Computed values

We ran AK13 on phosphorus at the oxygen position (site 3 of 3) in K2LiBO3 (P1, no. 1) (1-in-18 replacement) and found that its total spin moment ms of the cell is 1 Bohr magnetons and its maximum local spin moment is 0.370 Bohr magnetons.

When copper at the palladium position (12-fold site) in Pd5InGe (P4/mmm, no. 123) (1-in-20 replacement) is calculated with r2SCAN+SOC, the N(E) within ~0.4 eV of EF is 0.275 states/eV per atom.

We ran PBEsol on a neutral missing germanium atom (next to 8 Ge, 2 Nb, 1 Si and 3 Ti) in Ti3NbGe5Si3 (P2, no. 3) (36-atom supercell, referenced to the pure elements) and found that its formation enthalpy is 2.03 eV.

When a SrRhSn(100) slab (P4/nmm, no. 129) (film thickness 11.2 Å) is calculated with PBEsol, the E_surf is 0.78 J m⁻².

We ran r2SCAN on Br substituting for O in alpha-AgGaO2 (R-3m) (7.14% Br) and found that its computed width of the largest electronic gap close to EF is 0.798 eV and its computed HOMO-LUMO gap is 0.000 eV. In the lab, undoped AgGaO2 (3-layer polytype, R-3m) shows a band gap of 2.5 eV (powder, diffuse reflectance).

We ran HISS on Sn substituting for Se in zinc-blende BeSe (F-43m) (1 in 27) and found that its computed width of the largest electronic gap close to EF is 1.105 eV, its computed HOMO-LUMO gap is 0.000 eV, its total spin moment ms of the cell is 2 Bohr magnetons and its maximum local spin moment is 0.368 Bohr magnetons. In experiments on undoped BeSe (F-43m), the band gap is 4.0 eV.

When vanadium at the manganese position (next to 4 Co and 4 Mn) in Mn2CoAl (F-43m, no. 216) (1-in-16 replacement) is calculated with r2SCAN (remark: doubtful), the unit cell dimension a is 5.930 Å, the mean dopant-site bond length (CN = 8) is 2.507 Å and the ΔV/V (per-atom volumes) is 1.202 %.

We ran HSE06 on a neutral missing rhodium atom (site 1 of 3) in MgY4Rh5 (P4/mmm, no. 123) (40-atom supercell, referenced to the pure elements) (remark: doubtful: it includes the strain energy of another functional's geometry) and found that its formation enthalpy is 2.22 eV.

We ran r2SCAN on the (100) surface of NaBeP (P4/nmm) (7.5 Å film) and found that its electron affinity is 2.12 eV.

When Ta6NbWC4N4 (Fmm2, no. 42) is calculated with PET-OMAD-S (machine-learned potential), the bulk modulus is 303 GPa.

When KTl2AgH4 (Imm2, no. 44) is calculated with WC, the formation enthalpy is 0.14 eV/atom.

We ran LDA on a sheet of Hf2SSe3 (P21/m) (2 layers) and found that its electron affinity is 5.31 eV.

When VPd (P4/mmm, no. 123) is calculated with MEAM (force field) (remark: without LO-TO splitting), the top zone-centre optical mode is 268 cm-1.

We ran HSE12 on BiSeI (bismuth selenoiodide) (P2_1/m, no. 11) and found that its computed minimum direct band gap is 2.415 eV and its direction-averaged hole mass mh (harmonic mean) is 1.375 m0. Experiment gives BiSeI (Pnma) a smallest direct gap of 1.39 eV (film, room-temperature photoluminescence peak).

When antimony at the germanium position in stannite CZGSe (I-42m, no. 121) (1-in-4 replacement) is calculated with HSE06, the computed HOMO-LUMO gap is 0.000 eV.

We ran HSE12s on a CsKNaP(10-10) slab (P-3m1, no. 164) (film thickness 4.5 Å) and found that its ionization energy is 1.65 eV.

We ran vdW-DF2 on a neutral missing lanthanum atom (next to 8 La and 4 Y) in La6YAl (P4/mmm, no. 123) (32-atom simulation cell) and found that its N(E) within ~0.4 eV of EF is 1.530 states/eV per atom.

When germanium at the bismuth position in Bi2SSe2 (C2/m, no. 12) (1-in-14 replacement) is calculated with r2SCAN, the computed width of the largest electronic gap close to EF is 0.202 eV and the computed HOMO-LUMO gap is 0.123 eV.

We ran PBEsol on Cl substituting for I (3-fold site) in Rb2NbBr2I4 (C2/m) (1 in 16) and found that its N(E) within ~0.4 eV of EF is 0.739 states/eV per atom.

We ran r2SCAN on a GaAl3BAs5(11-20) slab (R3m, no. 160) (film thickness 5.8 Å) and found that its electron affinity is 4.74 eV.

We ran HISS+SOC on a Zr2AuAl2(100) slab (P4/mbm, no. 127) (film thickness 19.7 Å) (remark: doubtful: it includes the strain energy of another functional's geometry) and found that its E_surf is 2.07 J m⁻².

We ran BLYP on the (100) surface of Pb5SSe3Te (I4mm) (4.3 Å film) and found that its ionization energy is 4.55 eV.

We ran r2SCAN+D4 on an Ag2S3(100) slab (Fdd2, no. 43) (film thickness 12.0 Å) and found that its ionization energy is 5.58 eV.

When a neutral Cu vacancy in CuRhF6 (P-31c) (48-atom cell) is calculated with r2SCAN, the total spin moment ms of the cell is 13 Bohr magnetons and the maximum local spin moment is 0.954 Bohr magnetons.

When a Nb4VC5(110) slab (C2/m, no. 12) (film thickness 11.8 Å) is calculated with HSEsol (remark: doubtful: it includes the strain energy of another functional's geometry), the E_surf is 3.39 J m⁻².

We ran TM on neutral hydrogen at an interstitial site in NaGeP (P6_3mc, no. 186) (24-atom supercell, referenced to the pure elements) (remark: doubtful: it includes the strain energy of another functional's geometry) and found that its formation enthalpy is 0.65 eV.

We ran PBEsol on a neutral In vacancy (11-fold site) in ZrPtIn5 (P4/mmm) (28-atom cell, from the pure elements) and found that its formation enthalpy is 0.40 eV.

We ran vdW-DF2 on a neutral missing oxygen atom in Ba2YHfO6 (Fm-3m, no. 225) (40-atom supercell, referenced to the pure elements) (remark: doubtful: it includes the strain energy of another functional's geometry) and found that its formation enthalpy is 0.83 eV.

When a Rb2CaSn2Se4(010) slab (C2/m, no. 12) (film thickness 8.3 Å) is calculated with HSE12, the electron affinity is 2.68 eV.

We ran r2SCAN on a neutral P vacancy in Li5PS (P4/mmm) (56-atom cell) and found that its average outward breathing displacement of the defect's nearest neighbours is 0.108 Å and its maximum host-atom displacement is 0.239 Å.

We ran Stillinger-Weber (force field) on Cd8SeTe7 (Pmm2, no. 25) and found that its bulk modulus is 44 GPa.

When phosphorus at the oxygen position in BaLu2O4 (I4_1/amd, no. 141) (1-in-16 replacement) is calculated with DSH (remark: doubtful), the computed width of the largest electronic gap close to EF is 2.482 eV.